SrHfIr2Al (space group I-4m2) | PET-MAD-S 1.6 (machine-learned potential) | VRH shear modulus G 45.26 GPa | polycrystalline Young's modulus (Hill) 119.7 GPa | stiffness matrix element C11 157.9 GPa | stiffness matrix element C12 89.94 GPa | stiffness matrix element C13 83.63 GPa | stiffness matrix element C33 178.4 GPa
InBN<sub>2</sub> (space group P-4m2) | PET-MAD-S 1.6 (machine-learned potential) | VRH shear modulus G 100.6 GPa | polycrystalline Young's modulus (Hill) 262.0 GPa | stiffness matrix element C11 386.7 GPa | stiffness matrix element C12 72.41 GPa | stiffness matrix element C13 164.7 GPa | stiffness matrix element C33 445.5 GPa
AuInSe<sub>2</sub> (space group P1) | PET-OMAD-S (machine-learned potential) | VRH shear modulus G 11.02 GPa | polycrystalline Young's modulus (Hill) 29.08 GPa | highest zone-center phonon frequency of the computed cell 232.5 cm^-1 | Poisson's ratio from the Hill-averaged bulk and shear moduli 0.319 | longitudinal wave velocity of the polycrystalline aggregate 2.334 km s⁻¹ | isotropic aggregate V<sub>S</sub> 1.203 km s⁻¹
SrMg<sub>2</sub>PtIn (space group I4mm) | PET-OMat-S (machine-learned potential) | VRH shear modulus G 17.07 GPa | polycrystalline Young's modulus (Hill) 45.47 GPa | stiffness matrix element C11 55.08 GPa | stiffness matrix element C12 36.14 GPa | stiffness matrix element C13 40.01 GPa | stiffness matrix element C33 67.18 GPa
MgCu<sub>2</sub>SiS<sub>2</sub>Se<sub>2</sub> (space group C2) | PET-OMAD-S (machine-learned potential) | VRH shear modulus G 26.10 GPa | polycrystalline Young's modulus (Hill) 69.94 GPa | Poisson's ratio from the Hill-averaged bulk and shear moduli 0.340 | longitudinal wave velocity of the polycrystalline aggregate 5.055 km s⁻¹ | isotropic aggregate V<sub>S</sub> 2.490 km s⁻¹ | Debye temperature (elastic) 307.7 K
Pb<sub>2</sub>CdSnSe<sub>4</sub> (space group P2/m) | MACE-MPA-0 (machine-learned potential) | VRH shear modulus G 18.85 GPa | polycrystalline Young's modulus (Hill) 49.79 GPa | Poisson's ratio from the Hill-averaged bulk and shear moduli 0.321 | longitudinal wave velocity of the polycrystalline aggregate 3.153 km s⁻¹ | isotropic aggregate V<sub>S</sub> 1.619 km s⁻¹ | Debye temperature (elastic) 178.3 K
HgCdSTe (space group R3m) | PET-MAD-S 1.6 (machine-learned potential) | VRH shear modulus G 14.38 GPa | polycrystalline Young's modulus (Hill) 38.84 GPa | stiffness matrix element C11 66.00 GPa | stiffness matrix element C12 30.73 GPa | stiffness matrix element C13 30.21 GPa | stiffness matrix element C33 76.82 GPa
CrCo<sub>2</sub> (space group P6<sub>3</sub>/mmc) | SevenNet-l3i5 (machine-learned potential) | VRH shear modulus G 50.74 GPa | polycrystalline Young's modulus (Hill) 140.5 GPa | stiffness matrix element C11 255.2 GPa | stiffness matrix element C12 185.4 GPa | stiffness matrix element C13 152.8 GPa | stiffness matrix element C33 348.9 GPa
VNb (space group Cmmm) | PET-OMAD-S (machine-learned potential) | VRH shear modulus G 26.43 GPa | polycrystalline Young's modulus (Hill) 75.01 GPa | Poisson's ratio from the Hill-averaged bulk and shear moduli 0.419 | longitudinal wave velocity of the polycrystalline aggregate 4.938 km s⁻¹ | isotropic aggregate V<sub>S</sub> 1.841 km s⁻¹ | Debye temperature (elastic) 250.5 K; vs experimental value: VNb (alloy, Im-3m): shear modulus = 39.7 GPa (Hill average of constants from in-situ neutron diffraction), Young's modulus = 109.7 GPa (Hill average of constants from in-situ neutron diffraction), Poisson's ratio = 0.381 (Hill average of constants from in-situ neutron diffraction), Debye temperature = 300 K (calorimetric, T³ term of normal-state heat capacity)
TiAg<sub>5</sub> (space group P4/mmm) | PET-OMat-S (machine-learned potential) | VRH shear modulus G 26.29 GPa | polycrystalline Young's modulus (Hill) 72.03 GPa | stiffness matrix element C11 132.6 GPa | stiffness matrix element C12 58.61 GPa | stiffness matrix element C13 81.68 GPa | stiffness matrix element C33 121.7 GPa
Sr<sub>2</sub>AuAl<sub>7</sub> (space group P-4m2) | MACE-MPA-0 (machine-learned potential) | VRH shear modulus G 17.62 GPa | polycrystalline Young's modulus (Hill) 48.01 GPa | stiffness matrix element C11 95.67 GPa | stiffness matrix element C12 23.81 GPa | stiffness matrix element C13 47.39 GPa | stiffness matrix element C33 103.4 GPa
BaPbCu<sub>4</sub>O<sub>6</sub> (space group C2/m) | PBEsol | VRH shear modulus G 40.77 GPa | polycrystalline Young's modulus (Hill) 107.9 GPa | highest zone-center phonon frequency of the computed cell 597.8 cm^-1 | Poisson's ratio from the Hill-averaged bulk and shear moduli 0.323 | longitudinal wave velocity of the polycrystalline aggregate 4.776 km s⁻¹ | isotropic aggregate V<sub>S</sub> 2.442 km s⁻¹
Nb<sub>2</sub>TiMo<sub>2</sub> (space group I4/mmm) | PET-OMat-S (machine-learned potential) | VRH shear modulus G 37.72 GPa | polycrystalline Young's modulus (Hill) 105.7 GPa | stiffness matrix element C11 272.4 GPa | stiffness matrix element C12 142.8 GPa | stiffness matrix element C13 136.5 GPa | stiffness matrix element C33 231.1 GPa
LiGaSeS (space group I2<sub>1</sub>2<sub>1</sub>2<sub>1</sub>) | SevenNet-0 (machine-learned potential) | VRH shear modulus G 17.10 GPa | polycrystalline Young's modulus (Hill) 44.05 GPa | highest zone-center phonon frequency of the computed cell 295.4 cm^-1 | LiGaS<sub>2</sub>–LiGaSe<sub>2</sub> mixing energy (I-42d endmembers as reference) 4.214 meV per atom | Poisson's ratio from the Hill-averaged bulk and shear moduli 0.288 | longitudinal wave velocity of the polycrystalline aggregate 4.052 km s⁻¹
CsSbTeO6 (space group P312) | MACE-MPA-0 (machine-learned potential) | VRH shear modulus G 20.90 GPa | polycrystalline Young's modulus (Hill) 54.21 GPa | stiffness matrix element C11 138.8 GPa | stiffness matrix element C12 61.31 GPa | stiffness matrix element C13 12.89 GPa | stiffness matrix element C33 41.16 GPa
LiSc2TaO6 (space group P21/c) | PBEsol | VRH shear modulus G 61.57 GPa | polycrystalline Young's modulus (Hill) 156.3 GPa | Poisson's ratio from the Hill-averaged bulk and shear moduli 0.269 | longitudinal wave velocity of the polycrystalline aggregate 5.850 km s⁻¹ | isotropic aggregate V<sub>S</sub> 3.288 km s⁻¹